Task: estimate the PBEsol result for Ge$_{Si}$ in Heusler-type trimanganese silicide (dopant: Ge, 25%) (remark: doubtful).
Answer: a 5.595 Å, avg. dopant–NN distance (8 neighbors) 2.444 Å and ΔV/V (per-atom volumes) 1.558 %

Q: What does r²SCAN give for YNiAl (P-62m)?
A: The a is 6.936 Å, the cell length c is 3.894 Å, the calculated density is 5.360 g/cm³, the mean nearest-neighbour (NN) spacing is 2.681 Å and the mean Ni–neighbor distance (6 nearest neighbors) is 2.703 Å.
When YNiAl (P-62m) is measured, a = 7.045, c = 3.845 Å (hexagonal ZrNiAl type, 300 K, powder XRD).

Q: What does PBE give for a (110) film of CeS (about 10 Å thick)?
A: The a is 4.022 Å, the unit-cell parameter b is 5.687 Å, the mean nearest-neighbour (NN) spacing is 2.802 Å and the vertical height h between the lowest and highest atoms is 8.160 Å.

Q: What does PBEsol give for Zr$_{3}$Si$_{3}$N$_{8}$ (R3)?
A: The a is 9.186 Å and the cell length c is 6.701 Å.

Q: What does PBE+D3(BJ) give for ordered W$_{0.5}$Mo$_{0.5}$Se$_{2}$ (Pmmn)?
A: The a is 3.277 Å, the unit-cell parameter b is 12.74 Å, the cell length c is 5.677 Å, the calculated density is 8.347 g/cm³, the mean nearest-neighbour (NN) spacing is 2.529 Å and the average interlayer spacing is 6.369 Å.

Task: estimate the PBE result for Se$_{Te}$ in Mo$_{3}$InTe$_{3}$ (P6$_{3}$/m) (dopant: Se, 16.7%).
Answer: a 9.619 Å, cell length c 4.588 Å, avg. dopant–NN distance (4 neighbors) 2.674 Å and ΔV/V (per-atom volumes) -1.638 %

Task: estimate the PBE result for NbMoAl$_{10}$ (R$\bar{3}$).
Answer: a 4.999 Å and cell length c 26.49 Å

Task: estimate the PBE result for In$_{Si}$ in LaMnSi (P4/nmm) (dopant: In, 12.5%).
Answer: a 4.103 Å, cell length c 7.592 Å, avg. dopant–NN distance (4 neighbors) 2.704 Å and ΔV/V (per-atom volumes) 1.904 %